Formula	Symmetry	Functional	Formation energy per atom [eV per atom]	measured
B2 AlRh	Pm-3m	DFT (PBE)	-1.08	formation enthalpy -212.7 kJ/mol (powder, direct synthesis calorimetry)